cubic lanthanum aluminium oxide (Pm-3m, no. 221)
functional: rSCAN
electron band mass: 0.55 m0

M'-type yttrium orthotantalate, (100)-plane biaxial strain: +3%
functional: HSE06@PBE
calculated Eg^dir: 6.268 eV
expt.: unstrained YTaO4 (C2/c): optical gap 5.0 eV (single crystal, absorption edge from Tauc plots of polarized transmittance)

lanthanum sesquioxide (La2O3) (P-3m1, no. 164)
functional: PET-MAD-S 1.6 (machine-learned potential)
lowest Γ-point phonon frequency excluding acoustic modes (imaginary reported as negative): 91.60 cm-1

Mg4SnSiO8 (F-43m, no. 216)
functional: PBEsol+U
remark: doubtful
directionally averaged hole effective mass (harmonic mean): 3.397 m0

zinc-blende aluminum monophosphide (F-43m, no. 216)
functional: DFT-r2SCAN
remark: without LO-TO splitting
ω_max(Γ): 440 cm-1
expt.: zone-centre TO phonon 54.5 meV (zincblende)

W2C (P-31m), +1.5% biaxial strain in the (0001) plane
functional: DFT-r2SCAN
average DOS within approximately ±0.2 eV of the Fermi level: 0.565 states/eV per atom
strain energy: 8.535 meV per atom
mean in-plane stress σ∥ (positive = tensile): 6.907 GPa

W5Mo2N7 (P-6m2), -1% uniaxial strain along [0001]
functional: DFT-r2SCAN
a-axis lattice constant: 2.870 Å
c-axis lattice parameter: 20.01 Å
theoretical density: 14.06 g/cm3
mean nearest-neighbour (NN) spacing: 2.168 Å
shortest N–neighbor distance in the first coordination shell: 2.142 Å
maximum distance from N to its first-shell neighbors: 2.236 Å

NbW3 (R-3m)
functional: PET-OMAD-S (machine-learned potential)
cell volume per atom: 16.6 A^3/atom

GeSi3 (R3m), +1% biaxial strain in the (0001) plane
functional: GFN1-xTB (tight binding)
lowest Γ-point phonon frequency excluding acoustic modes (imaginary reported as negative): 79.56 cm-1

WGe (P-6m2, no. 187)
functional: DFT-r2SCAN
remark: without LO-TO splitting
ω_max(Γ): 273 cm-1

copper aluminum dioxide (CuAlO2) (R-3m, no. 166)
functional: CHGNet 0.3.0 (machine-learned potential)
cell volume per atom: 9.5 A^3/atom
expt.: volume 10.04 Å³/atom (diffraction)

GaCdInO4 (R3m, no. 160), pressure: 7.5 GPa
functional: DFT-PBEsol
remark: doubtful
directionally averaged hole effective mass (harmonic mean): 1.082 m0

alpha-cristobalite silicon(IV) oxide, -1.5% axial strain in the [001] direction
functional: optB88-vdW
strain energy: 0.388 meV per atom
σ (uniaxial, tension positive): -0.673 GPa

Fe2CoPd (P4/mmm, no. 123)
functional: DFT (LDA)
magnetization M: 1.83 Bohr magnetons per atom

rhombohedral lanthanum iron oxide (R-3c, no. 167), pressure: 2 GPa
functional: DFT-PBEsol
magnetization M: 0.00 Bohr magnetons per atom
expt.: LaFeO3 (orthorhombic perovskite, Pnma) at ambient pressure: saturation moment per atom 0.0088 μB (single crystal, in a saturating field, weak ferromagnetic moment of canted antiferromagnet)

NiAs-type baria (P63/mmc, no. 194), -2.4% uniaxial deformation along [1-100], cell otherwise fixed
functional: HSE06@PBE
calculated Eg^dir: 3.936 eV
expt.: unstrained BaO (NaCl type, Fm-3m): smallest direct gap 3.98 eV (single crystal, 2 K, direct gap at X point)

La3FeAl2O9 (P4/mmm, no. 123)
functional: DFT-PBE
average DOS within approximately ±0.4 eV of the Fermi level: 0.194 states/eV per atom
spin polarization near the Fermi level: -57.93 %

LiSbS2 (P3m1, no. 156)
functional: DFT-r2SCAN
a-axis lattice constant: 4.572 Å
c-axis lattice parameter: 5.652 Å
theoretical density: 3.129 g/cm3
mean nearest-neighbour (NN) spacing: 2.511 Å
shortest Li–X distance (X any atom): 2.639 Å

gallium mononitride (GaN), pressure: 1.5 GPa
functional: HSEsol
calculated Eg: 2.83 eV
expt.: GaN (P63mc) at ambient pressure: band gap 3.42 eV (direct)

GaSn (P63/mmc, no. 194)
functional: DFT-PBEsol
average DOS within approximately ±0.2 eV of the Fermi level: 0.440 states/eV per atom
avg. Fermi velocity vF: 10.77 10⁵ m/s

bismuth iron oxide (BiFeO3) (R3c, no. 161)
functional: DFT-PBEsol
remark: not the ground state
average DOS within approximately ±0.2 eV of the Fermi level: 0.604 states/eV per atom
spin polarization near the Fermi level: -64.03 %
largest single-site spin moment (m_max): 2.795 μB
expt.: ordered moment 3.9 μB (for Fe, give or take 0.2, including the spin that spreads onto neighbouring oxygen, at 5 K, by inelastic neutron scattering, on a single crystal)

cubic YSn3, -3.6% uniaxial deformation along [111], cell otherwise fixed
functional: DFT (LDA)
remark: doubtful
average DOS within approximately ±0.2 eV of the Fermi level: 0.475 states/eV per atom

W4S5Te3 (P3m1, no. 156), +2% axial strain in the [1-100] direction
functional: PBE+D3(BJ)
strain energy: 3.851 meV per atom
σ (uniaxial, tension positive): 3.526 GPa

scandium orthoaluminate (ScAlO3) (R-3c, no. 167)
functional: HSEsol
calculated Eg^dir: 5.732 eV

SnSiO4 (Cmmm, no. 65)
functional: DFT-PBE
calculated Eg^dir: 2.145 eV

Cd5ZnS5Se (P2, no. 3), -3% axial strain in the [001] direction
functional: DFT-r2SCAN
a-axis lattice constant: 5.907 Å
lattice constant b: 5.927 Å
c-axis lattice parameter: 8.947 Å
theoretical density: 4.849 g/cm3
mean nearest-neighbour (NN) spacing: 2.469 Å
shortest Zn–neighbor distance in the first coordination shell: 2.344 Å

indium monophosphide (InP), +1.5% axial strain in the [110] direction
functional: GLLB-SC
directionally averaged hole effective mass (harmonic mean): 0.169 m0
expt.: unstrained InP (F-43m): hole mass 0.42 m_e (density-of-states)

Ta2AsP (Imm2, no. 44), (001)-plane biaxial strain: -1%
functional: RPBE
average DOS within approximately ±0.2 eV of the Fermi level: 0.129 states/eV per atom

BaCdAsF (P4/nmm, no. 129), +1% axial strain in the [001] direction
functional: DFT-PBEsol
remark: without LO-TO splitting
ω_max(Γ): 250 cm-1

HfSnO4 (Cmmm), -1.5% biaxial strain in the (001) plane
functional: DFT-PBEsol
a-axis lattice constant: 6.672 Å
lattice constant b: 6.722 Å
c-axis lattice parameter: 3.228 Å
theoretical density: 8.285 g/cm3
mean nearest-neighbour (NN) spacing: 2.049 Å
shortest O–neighbor distance in the first coordination shell: 2.044 Å

Ta2NbN3 (Cm), -2.4% biaxial strain in the (001) plane, other dimensions held
functional: DFT (LDA)
calculated Eg: 0.00 eV

RbScHf2O6 (Amm2, no. 38), pressure: 2.5 GPa
functional: DFT-PBE
directionally averaged hole effective mass (harmonic mean): 1.819 m0